First-principles data

* wurtzite GaN, ε_biax = -2% in the (0001) plane: SCAN volume per atom 11.1 A^3/atom [measured: unstrained GaN (P63mc): volume 11.52 Å³/atom (diffraction)]
* MgSe [Cmc21]: PBE+D3 volume per atom 26.5 A^3/atom
* rock-salt LuS [Fm-3m]: DFT (r2SCAN) volume per atom 19.3 A^3/atom [measured: volume 18.82 Å³/atom (diffraction)]
* C15 LaNi2 [Fd-3m]: DFT (PBE) volume per atom 16.7 A^3/atom [measured: volume 16.29 Å³/atom (diffraction)]